DFT results

r2SCAN gives ordered Cd0.2Hg0.6Zn0.2Te in R3m (remark: without LO-TO splitting) a highest-frequency Γ mode without LO–TO splitting of 178 cm^-1.
PET-OMat-S (machine-learned potential) predicts that SrAgZnGa in R3m (remark: without LO-TO splitting) has a highest-frequency Γ mode without LO–TO splitting of 176 cm^-1.
In the lab, Ge (Fd-3m) shows a highest zone-centre phonon of 300.7 cm⁻¹ (diamond, single crystal, 298 K, Raman scattering). r2SCAN predicts that diamond-cubic Ge in Fd-3m (remark: without LO-TO splitting) has a highest-frequency Γ mode without LO–TO splitting of 296 cm^-1.
PET-OMAD-S (machine-learned potential) gives MgPtCu4 in F-43m (remark: without LO-TO splitting) a highest-frequency Γ mode without LO–TO splitting of 366 cm^-1.
r2SCAN predicts that ordered BeSnP1.5Sb0.5 in C2 (remark: without LO-TO splitting) has a highest-frequency Γ mode without LO–TO splitting of 550 cm^-1.
HSE06 gives CaScZn4 in Pmmm (+2% (001) biaxial strain) (remark: without LO-TO splitting) a highest-frequency Γ mode without LO–TO splitting of 211 cm^-1.
rVV10 predicts that Sb2Se2Te in R-3m (-3% strain applied along the [11-20] axis) (remark: without LO-TO splitting) has a highest-frequency Γ mode without LO–TO splitting of 182 cm^-1.
r2SCAN predicts that InGa2Sb3 in I-4m2 (under an applied pressure of 1 GPa) (remark: without LO-TO splitting) has a highest-frequency Γ mode without LO–TO splitting of 220 cm^-1.
r2SCAN+D3(BJ) gives Ba2InO3Br in P4/nmm (remark: without LO-TO splitting) a highest-frequency Γ mode without LO–TO splitting of 583 cm^-1.
BEEF-vdW gives AgCdAsS4 in I-4 (remark: without LO-TO splitting) a highest-frequency Γ mode without LO–TO splitting of 364 cm^-1.
r2SCAN+D3(BJ) gives Ba3CdO4 in Cmmm (remark: without LO-TO splitting) a highest-frequency Γ mode without LO–TO splitting of 451 cm^-1.
SevenNet-l3i5 (machine-learned potential) predicts that Co2CdGe2 in P-3m1 (remark: without LO-TO splitting) has a highest-frequency Γ mode without LO–TO splitting of 344 cm^-1.
LDA gives Rb2CdCl2Br2 in I4/mmm (remark: without LO-TO splitting) a highest-frequency Γ mode without LO–TO splitting of 275 cm^-1.
In the lab, SrO (Fm-3m) shows a highest zone-centre phonon of 224.2 cm⁻¹ (TO mode). vdW-DF2 gives SrO in P63/mmc (remark: without LO-TO splitting) a highest-frequency Γ mode without LO–TO splitting of 321 cm^-1.
r2SCAN predicts that Lu2SiS in R-3m (lattice fixed to that of Sc2SiS) (remark: without LO-TO splitting) has a highest-frequency Γ mode without LO–TO splitting of 387 cm^-1.
r2SCAN gives RbMgZnBO3Br2 in R3 (lattice fixed to that of KMgZnBO3Br2) (remark: without LO-TO splitting) a highest-frequency Γ mode without LO–TO splitting of 1277 cm^-1.
r2SCAN+D3(BJ) gives BSeF in R3m (remark: without LO-TO splitting) a highest-frequency Γ mode without LO–TO splitting of 1207 cm^-1.
LDA predicts that Cu6Ga2N in Fm-3m (remark: without LO-TO splitting) has a highest-frequency Γ mode without LO–TO splitting of 495 cm^-1.
GAM gives LiPtIn2 in Fm-3m (remark: without LO-TO splitting) a highest-frequency Γ mode without LO–TO splitting of 333 cm^-1.
PBEsol predicts that BeCd2STe2 in I-4m2 (remark: without LO-TO splitting) has a highest-frequency Γ mode without LO–TO splitting of 458 cm^-1.
PBEsol gives Pb4HgS5 in I4 (remark: without LO-TO splitting) a highest-frequency Γ mode without LO–TO splitting of 223 cm^-1.
PET-OMAD-S (machine-learned potential) predicts that Ba2Sr3Pd in Immm (-1.6% biaxial strain in the (001) plane) (remark: without LO-TO splitting) has a highest-frequency Γ mode without LO–TO splitting of 150 cm^-1.
r2SCAN gives NbRuO4 in Cmmm (remark: doubtful: the cells may be in different spin or electronic states, so their differences needn't come from the stated change; without LO-TO splitting) a highest-frequency Γ mode without LO–TO splitting of 717 cm^-1.
PBEsol predicts that MgZr3C in Pm-3m (remark: without LO-TO splitting) has a highest-frequency Γ mode without LO–TO splitting of 580 cm^-1.
HSE06 predicts that Sc2GeSb in R-3m (lattice fixed to that of Sc2SnSb) (remark: without LO-TO splitting) has a highest-frequency Γ mode without LO–TO splitting of 218 cm^-1.
r2SCAN gives Sc3Pt2Al in Immm (remark: without LO-TO splitting) a highest-frequency Γ mode without LO–TO splitting of 361 cm^-1.
LDA predicts that AlTe in Fm-3m (-0.75% strain applied along the [001] axis) (remark: without LO-TO splitting) has a highest-frequency Γ mode without LO–TO splitting of 170 cm^-1.
rVV10 gives Ga3TeSe2 in Cm (-1% biaxial strain in the (001) plane) (remark: without LO-TO splitting) a highest-frequency Γ mode without LO–TO splitting of 280 cm^-1.
PBEsol predicts that CsAg2RhF6 in R-3 (uniaxially strained by +1.6% along [11-20], zero transverse strain) (remark: without LO-TO splitting) has a highest-frequency Γ mode without LO–TO splitting of 492 cm^-1.
r2SCAN predicts that InGa6P5As2 in R3m (-2.25% uniaxial strain along [11-20]) (remark: without LO-TO splitting) has a highest-frequency Γ mode without LO–TO splitting of 385 cm^-1.
PBEsol predicts that BeZnSe2 in R-3m (remark: without LO-TO splitting) has a highest-frequency Γ mode without LO–TO splitting of 358 cm^-1.
LDA predicts that Pb3SnS4 in R-3m (remark: without LO-TO splitting) has a highest-frequency Γ mode without LO–TO splitting of 237 cm^-1.